{"formula": "Au2Ag8Zn", "sg": "C2/m", "xc": "PET-MAD-S 1.6 (machine-learned potential)", "minimum optical phonon frequency ω_min at the Γ point (imaginary modes negative) [1/cm]": 58.91}
{"formula": "ScGeBiTe4", "case": "Cl on the Te site (next to 3 Bi) in a sheet, site fraction 1/16", "xc": "r²SCAN", "remark": "doubtful", "vacuum work function [eV]": 5.10}
{"formula": "SrIrIn2", "case": "(001) film, about 8 Å thick, with Ga for the outermost In", "xc": "rMS-RPBEl", "N(E) within ~0.2 eV of EF [states/eV per atom]": 0.453}
{"formula": "orthorhombic In2GaBAs4", "sg": "Pmm2", "case": "neutral As-on-In antisite defect, pure-element reservoirs, 32-atom supercell", "xc": "MACE-MPA-0 (machine-learned potential)", "energy of formation [eV]": 0.93}
{"formula": "(100)-oriented tetragonal MnFe2Ni surface", "sg": "I4/mmm", "case": "slab thickness = 3.5 Å", "xc": "PBEsol", "E_surf [J m-2]": 2.90}
{"formula": "(100)-oriented tetragonal cesium silver bismuth chloride surface", "sg": "I4/m", "case": "slab thickness = 11.3 Å", "xc": "PBEsol", "E_surf [J m-2]": 0.23}
{"formula": "(100)-oriented tetragonal In4SbTe3 surface", "sg": "I4/mmm", "case": "slab thickness = 15.3 Å", "xc": "r²SCAN", "E_surf [J m-2]": 0.27}
{"formula": "trigonal Sc9SbGe6", "sg": "P-31m", "case": "pair in the far arrangement", "xc": "HSE06", "remark": "doubtful: it includes the strain energy of another functional's geometry", "pair binding energy (negative = bound) [eV]": 0.405}
{"formula": "monoclinic NaLaFeWO6", "sg": "P2_1", "case": "Ca on the La site, site fraction 1/4", "xc": "r²SCAN", "ΔE_sub [eV]": 1.13}
{"formula": "(110)-oriented tetragonal CoPtCu surface", "sg": "P4mm", "case": "slab thickness = 5.7 Å", "xc": "HSE06", "remark": "doubtful: it includes the strain energy of another functional's geometry", "E_surf [J m-2]": 1.63}
{"formula": "tetragonal CaY2AlO", "sg": "P4/mmm", "xc": "LDA", "elastic constant C33 [GPa]": 153.0, "elastic constant C44 [GPa]": 59.07, "Voigt-Reuss-Hill Poisson ratio ν_VRH": 0.215, "longitudinal sound speed in the polycrystalline material [km/s]": 6.213, "polycrystalline transverse sound velocity [km/s]": 3.743, "elastic Debye temperature θD [K]": 452.6}
{"formula": "trigonal ordered Ga0.75Al0.25P0.25As0.75", "sg": "P3m1", "case": "neutral Ga-site vacancy (next to 3 As and 1 P), supercell of 32 atoms", "xc": "PBEsol", "remark": "doubtful: the moment doesn't fit the electron count, so bands are partly filled on this k-mesh", "M_tot per cell [μB]": 0.886, "largest atomic spin magnetic moment [μB]": 0.241}
{"formula": "hexagonal V5P3", "sg": "P6_3/mcm", "case": "neutral vanadium-site vacancy (8-fold site), supercell of 32 atoms", "xc": "r²SCAN", "N(E) within ~0.4 eV of EF [states/eV per atom]": 0.858}
{"formula": "monoclinic NiCu5Al4", "sg": "Cm", "case": "neutral Al-site vacancy (next to 2 Al, 8 Cu and 1 Ni), pure-element reservoirs, 30-atom supercell", "xc": "HSE06", "remark": "doubtful: it includes the strain energy of another functional's geometry", "energy of formation [eV]": 2.07}
{"formula": "rhombohedral Eu2PI", "sg": "R-3m", "xc": "r²SCAN", "V/N [A^3/atom]": 31.9, "measured": "volume 32.98 Å³/atom (diffraction)"}
{"formula": "orthorhombic Mg3Y3Hg3TlIn2", "sg": "Imm2", "xc": "LDA", "remark": "doubtful: it includes the strain energy of another functional's geometry", "excess enthalpy over a mechanical mixture of F-43m MgYHgTl and F-43m MgYHgIn [meV per atom]": -0.098}